Calculated properties

PET-OMat-S (machine-learned potential) run on Cd4S3Se [#7] finished: atomic volume = 27.1 A^3/atom
MACE-MPA-0 (machine-learned potential) run on YBa2Ag3O6 [P4/mmm], at 4 GPa finished: atomic volume = 17.0 A^3/atom
PBEsol run on Ca2CdO2I2 [#12] finished: atomic volume = 23.1 A^3/atom
r2SCAN run on Cr2TaNbC4 [#65] finished: atomic volume = 10.4 A^3/atom
r2SCAN run on AgAlGeSe4 [#82] finished: atomic volume = 25.4 A^3/atom
MACE-MPA-0 (machine-learned potential) run on alpha-B2O3, starting from the P31 structure finished: atomic volume = 10.2 A^3/atom; vs expt.: volume = 9.05 Å³/atom (diffraction)
r2SCAN+rVV10 run on C8H5NiS5 [#4], 3 GPa finished: atomic volume = 11.9 A^3/atom; vs expt.: C8H5NiS5 (P21) at ambient pressure: volume = 14.36 Å³/atom (293 K, diffraction)
r2SCAN run on Nb2VN3 [#155], +1.6% strain applied along the [1-100] axis finished: atomic volume = 10.2 A^3/atom
PET-OMat-S (machine-learned potential) run on Cr3Pt4 [#139] finished: atomic volume = 14.0 A^3/atom
PBEsol run on LaCoNb2O7Br [#123], +1.5% equibiaxial strain in (001) finished: atomic volume = 14.9 A^3/atom
r2SCAN run on Mg3PN3 [#194] finished: atomic volume = 12.9 A^3/atom
SevenNet-l3i5 (machine-learned potential) run on Zr4NiGe [#124], 6 GPa finished: atomic volume = 18.7 A^3/atom
MACE-MPA-0 (machine-learned potential) run on Nd2InNO3 [#107] finished: atomic volume = 15.5 A^3/atom
PBEsol run on Ti5Al2C3 MAX phase, -2% equibiaxial strain in (11-20) finished: atomic volume = 12.5 A^3/atom
r2SCAN+rVV10 run on Hf3Ti2Se9Te [P3m1], at 1.5 GPa finished: atomic volume = 23.6 A^3/atom
HISS run on TaAu3 [#59] finished: atomic volume = 17.0 A^3/atom